Computed values

Tc₃Pt₄B₅ (P6̄m2) by r²SCAN -> V/N 11.4 Å3/atom
GeO₂ (P4₁2₁2) by r2SCAN+rVV10 -> V/N 14.0 Å3/atom; vs experimental value: GeO2 (P42/mnm): volume = 9.20 Å³/atom (diffraction)
CaZrB₄ (P6/mmm) by GGA-PBEsol -> V/N 11.0 Å3/atom
HfCu4Be (R3m) by r²SCAN -> V/N 12.4 Å3/atom
NbOBr₃ (Imm2) by r2SCAN+D4 -> V/N 28.0 Å3/atom
BaIrP (P2₁3) by r²SCAN -> V/N 22.9 Å3/atom
CaAsS₃ (P2₁/c) by r²SCAN -> V/N 23.5 Å3/atom
Pb₃O₄ (P4₂/mbc) by r²SCAN -> V/N 18.8 Å3/atom; vs experimental value: volume = 18.20 Å³/atom (293 K, diffraction)
CsRbSiTe₃ (C2/m) by r2SCAN+rVV10 -> V/N 41.9 Å3/atom
Li₅InB₄ (P2/m) by r²SCAN -> V/N 13.0 Å3/atom
K₃BaSbTe (P6̄m2) by r2SCAN+rVV10 -> V/N 37.5 Å3/atom
NiP₃ (Im3̄) by r²SCAN -> V/N 14.8 Å3/atom; vs experimental value: volume = 14.92 Å³/atom (diffraction)
KLiHg₂As₂ (P3̄m1) by r²SCAN -> V/N 24.9 Å3/atom
LiRaBr₃ (I4/mcm) by r2SCAN+rVV10 -> V/N 28.5 Å3/atom
TlVO₂F₂ (Pbcm) by r²SCAN -> V/N 15.8 Å3/atom
C14 Laves phase MgZn₂ by r²SCAN -> V/N 16.0 Å3/atom; vs experimental value: volume = 16.23 Å³/atom (diffraction)